Computed values

Formula & Symmetry & Case & Functional & Result & lab value \\
\hline
Ba2CaWO6 & No. 87 & +1.2% biaxial strain in the (110) plane & DFT (PBEsol) & length of lattice vector c 8.531 Å; ρ 6.649 g/cm3; mean NN distance 2.134 Å; minimum first-shell distance around O 1.925 Å; maximum first-shell O–neighbour separation r_max 1.945 Å; out-of-plane strain ε_⊥ for the (110) orientation -0.722 % & unstrained Ba2CaWO6 (I4/m): a = 5.936, c = 8.393 Å (powder X-ray diffraction) \\
Zr4CBi4 & No. 139 & - & PET-OMAD-S (machine-learned potential) & V/N 31.5 Å³ per atom & - \\